Simulation summary

chlorine perchlorate (Cl$_2$O$_4$) in P2$_1$2$_1$2$_1$ was studied in r²SCAN+D4, where its mean atomic volume equals 17.4 Å³/atom. CuEu$_2$LiN$_2$ in P4$_2$/mnm was studied in r²SCAN, where its calculated density equals 6.86 g/cc, its E$_{compound}$ − E$_{competing}$ phases equals 20 meV per atom, its energy of cohesion equals 4.00 eV/atom and its electronic DOS g(E$_F$) equals 0.34 per eV per atom. Within HSE06, Na2TlBi in Fm-3m is found to have a computed minimum direct band gap of 0.46 eV. In experiments on LiBO2 (P21/c), the optical gap is 7.56 eV (vacuum-UV transmission cutoff). Within r²SCAN, LiBO2 in Pna21 is found to have a computed minimum direct band gap of 9.17 eV. Within TASK, Pb3(PF6)F5 in Amm2 is found to have a computed TASK lowest direct band gap minus fundamental band gap of 0.02 eV. Within PBEsol+U+V (U and V by linear response), NiSrTeO$_6$ in P312 (element: Ni) is found to have a maximum local magnetic moment (PBEsol+U+V) of 0.00 μ_B. ZrScNa$_3$Se$_5$ in Cm was studied in HSE06, where its computed electronic band gap equals 1.46 eV. Within HSE06, NaAgI2 in R-3m is found to have a computed minimum direct band gap of 3.47 eV. CaSi2CN2 in Cm was studied in r²SCAN, where its rigidity modulus equals 110 GPa and its Young modulus equals 277 GPa. Within r²SCAN, EuPt5H4 in Cmmm is found to have an enthalpy of formation of -0.31 eV/atom. Within PBE, Mn$_5$Ni$_2$O$_{12}$ in R$\bar{3}$ is found to have a magnetic moment of 0.26 μB per atom. Within PBE, Bi$_3$AgTe$_3$S$_2$ in P2$_1$/m is found to have a mean atomic volume of 30.5 Å³/atom. AgKS in P$\bar{6}$m2 (element: K) was studied in r²SCAN, harmonic, where its lowest Γ-point optical phonon frequency (r2SCAN, negative if imaginary) equals 104 cm^-1, its highest q = 0 phonon frequency from the analytic part of the r2SCAN dynamical matrix equals 205 cm^-1, its r2SCAN frequency of the softest cell-doubling mode (imaginary shown as negative) equals 45 cm^-1, its r2SCAN most negative phonon frequency (0 if no imaginary modes) equals 0 cm^-1, its max. phonon freq. (r2SCAN) equals 291 cm^-1 and its ⟨ω$_{ph}$⟩ (r2SCAN) equals 131 cm^-1. Ca2PdGe2 in Immm was studied in r²SCAN, where its enthalpy of formation equals -0.75 eV/atom. Within PBE, Ru$_3$GdB$_2$ in P6/mmm is found to have a maximum atomic magnetic moment μ$_{max}$ of 6.97 μ_B, a μ_0M_s of 0.99 T, a magnitude of the spin polarization at the Fermi level of 1 % and a magnetic energy difference ΔE = E$_{other}$ − E$_{FM}$ (lowest-energy other order) of 7 meV per magnetic atom. Within r²SCAN, CrRbCl$_3$ in C2/m is found to have an enthalpy of formation of -1.78 eV/atom.